| Crystal | Space group | Case | Theory | Remark | Result | lab value |
|---|---|---|---|---|---|---|
| RhO2 | P42/mnm | - | PET-MAD-S 1.6 (machine-learned potential) | - | V/N 10.4 Å³/atom | - |
| hawleyite (CdS) | - | - | LDA | - | calculated bandgap 0.95 eV | band gap = 2.41 eV (cubic) |
| wurtzite ZnS | P63mc | +1.6% [0001] uniaxial strain | PBE | - | strain energy 1.839 meV per atom; uniaxial stress σ (positive in tension) 1.879 GPa | - |
| ordered Cs0.25Na0.75Cl | Pm-3m | - | PBEsol | - | ε_∞ (isotropic average) 2.518; polarization-averaged long-wavelength refractive index 1.587; Δn (n_e − n_o) 0.000 | - |
| rock-salt HfN | - | +3% [001] uniaxial strain | r²SCAN | - | basal-plane resistivity scaling figure of merit (ρ_0λ) 6.529 10⁻¹⁶ Ω m²; c-axis resistivity scaling figure of merit (ρ_0λ) 7.043 10⁻¹⁶ Ω m²; strain energy 16.25 meV per atom; uniaxial stress σ (positive in tension) 14.35 GPa | - |
| Li2CuPb | F-43m | - | LDA | - | V/N 15.6 Å³/atom | - |
| galena (PbS) | - | under an applied pressure of 1 GPa | PBEsol | without LO-TO splitting | highest phonon wavenumber at q = 0 (without LO–TO splitting) 79 cm^-1 | PbS (Fm-3m) at ambient pressure: highest zone-centre phonon = 65 cm⁻¹ (at 300 K) |
| Hf2CN | P4/mmm | - | PBEsol | - | volumetric mass density 13.47 g cm⁻³; avg. NN distance r_NN 2.276 Å; average bond length from C to its 6 closest atoms 2.277 Å; average bond length from N to its 6 closest atoms 2.277 Å | - |
| Mg4Ag4Sb3As | P-43m | - | PET-OMAD-S (machine-learned potential) | - | Hill shear modulus 11.42 GPa; Young's modulus E in the Hill approximation 32.36 GPa; highest phonon frequency at q = 0 for the cell used in the calculation 211.7 cm^-1; energy relative to the composition-weighted average of MgAgSb and MgAgAs in their F-43m forms 6.580 meV per atom; Poisson's ratio (Voigt–Reuss–Hill average) 0.417; speed of sound (longitudinal, polycrystalline) 3.619 km/s | - |
| CdSnSeTe | P3m1 | - | PET-OMAD-S (machine-learned potential) | - | second-order elastic constant C44 12.19 GPa; Poisson's ratio (Voigt–Reuss–Hill average) 0.405 | - |
| chalcopyrite LiInTe2 | - | - | PBEsol | - | volumetric mass density 4.826 g cm⁻³; avg. NN distance r_NN 2.746 Å; lattice parameter along the a axis 6.419 Å; c 12.59 Å; average bond length from In to its 4 closest atoms 2.796 Å | density = 4.87 g/cm³ (tetragonal), a = 6.398, c = 12.46 Å |
| WC-type HfS | - | - | r²SCAN | - | density of electronic states g(E) within roughly 0.2 eV on either side of the Fermi level 0.062 states/eV per atom | - |
| TiHfCO | P4/mmm | - | LDA | - | V/N 10.5 Å³/atom | - |
| ZrPtGe | F-43m | +1% equibiaxial strain in (111) | PBEsol | - | Hill shear modulus 63.36 GPa; Young's modulus E in the Hill approximation 166.8 GPa; strain energy 3.035 meV per atom; mean biaxial stress (tension positive) 2.784 GPa; Poisson's ratio (Voigt–Reuss–Hill average) 0.316 | - |
| ZnTe | - | +0.5% equibiaxial strain in (111) | PBEsol | - | Hill shear modulus 24.10 GPa; Young's modulus E in the Hill approximation 62.29 GPa; strain energy 0.098 meV per atom; Poisson's ratio (Voigt–Reuss–Hill average) 0.292; speed of sound (longitudinal, polycrystalline) 3.795 km/s | ZnTe (F-43m): Young's modulus = 61 GPa (literature aggregate value); unstrained ZnTe (F-43m): shear modulus = 23.4 GPa, Poisson's ratio = 0.3 (isotropic average of measured elastic constants), longitudinal speed of sound = 3.8 km/s (298 K) |
| Co3NiAl4 | Im-3m | - | LDA | - | net spin moment 0.00 μ_B/atom | - |
| MgZn3Se4 | Cm | - | PET-OMAD-S (machine-learned potential) | - | bulk elastic modulus 57 GPa | - |
| SiC | P3m1 | +1% [1-100] uniaxial strain | PBEsol | without LO-TO splitting | highest phonon wavenumber at q = 0 (without LO–TO splitting) 909 cm^-1 | unstrained SiC (3-layer polytype, F-43m): highest zone-centre phonon = 795 cm⁻¹ (Raman) |
| cubic CsGeBr3 | Pm-3m | - | PBE+D3(BJ)+SOC | doubtful: the gap is so narrow that the bands may be inverted | harmonic mean of the directional hole effective masses 0.032 m0 | - |
| Heusler ScPd2Sn | Fm-3m | - | PBEsol | - | V/N 17.1 Å³/atom | volume = 17.19 Å³/atom (diffraction) |
| NbW3 | Pm-3m | fixed NbIr3 cell | PBE | - | density of electronic states g(E) within roughly 0.2 eV on either side of the Fermi level 1.235 states/eV per atom; average electron speed at the Fermi level 4.174 10⁵ m/s | - |
| wurtzite InN | P63mc | at 6 GPa | PBEsol | - | second-order elastic constant C44 45.71 GPa; Poisson's ratio (Voigt–Reuss–Hill average) 0.357; speed of sound (longitudinal, polycrystalline) 5.662 km/s; v_t (polycrystal) 2.670 km/s; Debye temperature from elastic wave velocities 363.6 K | InN (P63mc): C44 = 55 GPa (film, grazing-incidence inelastic x-ray scattering); InN (wurtzite, P63mc) at ambient pressure: Debye temperature = 660 K (calorimetric, calorimetry) |
| GeC | R-3m | +3% [1-100] uniaxial strain | HSEsol | - | calculated bandgap 1.06 eV | - |
| Hf2Ir | I4/mcm | - | r²SCAN | - | enthalpy of formation -0.75 eV/atom | - |